{"formula": "Ta2Pd", "sg": "Fmmm", "case": "(100) surface, 12.7 Å film", "xc": "optB88-vdW", "theoretical bandgap [eV]": 0.00}
{"formula": "InGa4PAs4", "sg": "R3m", "case": "(11-20) slab, 6.0 Å thick layer", "xc": "HSE06 hybrid DFT", "theoretical bandgap [eV]": 0.93}
{"formula": "RbCrSe2", "sg": "R3m", "case": "(11-20) slab, 7.6 Å thick layer", "xc": "PBEsol+DMFT", "maximum long-time d-shell magnetic moment in the paramagnetic phase [Bohr magnetons]": 3.257, "max. d-shell μ_inst [Bohr magnetons]": 3.450}
{"formula": "Ta6AlGe", "sg": "Pm-3", "case": "neutral C(i) defect, 32-atom supercell, referenced to the pure elements", "xc": "PET-OMat-S (machine-learned potential)", "E_form [eV]": 0.86}
{"formula": "cubic hafnium pyrovanadate", "sg": "Pa-3", "case": "Ge(O) defect (next to 2 V), 1 in every 28 substituted", "xc": "r²SCAN+D3(BJ)-ATM", "total spin magnetic moment of the cell [Bohr magnetons]": 2}
{"formula": "Cd7SSe2Te4", "sg": "Cm", "xc": "SCAN0", "theoretical maximum gap around the Fermi energy [eV]": 2.074, "theoretical energy gap between occupied and unoccupied states [eV]": 2.074}
{"formula": "RhAg8", "sg": "I4/mmm", "case": "(001) slab, 8.1 Å thick layer", "xc": "r2SCAN meta-GGA", "average nearest-neighbour interatomic distance [Å]": 2.801, "geometric slab thickness excluding atomic radii [Å]": 6.164, "separation of the closest pair of atoms [Å]": 2.779}
{"formula": "ilmenite-type magnesium metagermanate", "xc": "GW (G0W0@r²SCAN)", "theoretical lowest direct bandgap [eV]": 6.868, "expt.": "MgGeO3 (Pbca): optical gap 5.68 eV (polycrystal, 295 K, diffuse reflectance)"}
{"formula": "D022 niobium trialuminide", "case": "Sc(Nb) defect, with 11.1% scandium", "xc": "WC", "average DOS within approximately ±0.4 eV of the Fermi level [states/eV per atom]": 0.229}
{"formula": "Co21Ga2B6", "sg": "Fm-3m", "case": "Ir(Co) defect (next to 2 B), 1 in every 21 substituted", "xc": "HISS", "remark": "doubtful: the cells may be in different spin or electronic states, so their differences needn't come from the stated change", "average DOS within approximately ±0.4 eV of the Fermi level [states/eV per atom]": 0.186, "spin polarization P close to the Fermi level [%]": 16.00, "total spin magnetic moment of the cell [Bohr magnetons]": 33.63, "largest single-site spin moment (m_max) [Bohr magnetons]": 2.032}
{"formula": "MnFe2ZnN", "sg": "P4/mmm", "xc": "optB86b-vdW+SOC", "total magnetic moment per atom [μ_B/atom]": 1.16}
{"formula": "Sn2ZnO3", "sg": "Pmn21", "case": "sheet, 1 layer", "xc": "HLE16", "theoretical bandgap [eV]": 3.23}